At the DFT-r2SCAN level, ordered MgS0.25Se0.75 (Pmm2, No. 25) shows a cell volume per atom of 25 Å³/atom.
According to DFT-HSE06, KVCl6 (F-43m, No. 216) (-1% uniaxial strain along [111]) (remark: doubtful) has a directionally averaged hole effective mass (harmonic mean) of 1.847 m_0.
According to rVV10, C7H7IN2S (P-1, No. 2) (at 2 GPa) has a calculated minimum direct band gap of 2.713 eV.
At the DFT-PBEsol level, Fe4Ni3 (I4/mmm) (-3.6% uniaxial strain along [001]) shows a cell volume per atom of 11 Å³/atom.
At the DFT-r2SCAN level, Ca2Ni2O5 (P4/mmm, No. 123) (remark: doubtful) shows a density of states within about 0.2 eV of the Fermi energy of 0.410 states/eV per atom.
At the DFT-r2SCAN level, Bi2Ge2Se7 (C2/m, No. 12) shows a ρ of 5.522 g/cm³, a nearest-neighbor distance averaged over all atoms of 2.454 Å, a unit-cell parameter a of 9.550 Å, a unit-cell parameter b of 11.29 Å, a c of 6.329 Å and a β (conventional cell) of 100.4 degrees.
At the DFT-HSE06 level, Cs2InH5 (P4/mmm, No. 123) shows a cell volume per atom of 22 Å³/atom.
At the DFT-PBEsol level, Sc2Co3Ga (R-3m) shows a density of states within about 0.2 eV of the Fermi energy of 1.278 states/eV per atom.
According to DD-RSH-CAM, MgGeO2 (I4mm, No. 107) has a calculated minimum direct band gap of 3.902 eV.
According to rSCAN, Ta3Mo4 (I4mm) (remark: doubtful: it includes the strain energy of another functional's geometry) has a heat of formation of -0.1 eV per atom.
According to DFT-HSE06, C4H12I4N2 (P-1) (at 8 GPa) (remark: doubtful: the cell isn't fully relaxed) has a cell volume per atom of 11 Å³/atom. When C4H12I4N2 (P-1) at ambient pressure is measured, the volume is 14.74 Å³/atom (295 K, diffraction).
According to DFT-r2SCAN, Pb2Ge3C (Cm, No. 8) (at 4 GPa) has a cell volume per atom of 23 Å³/atom.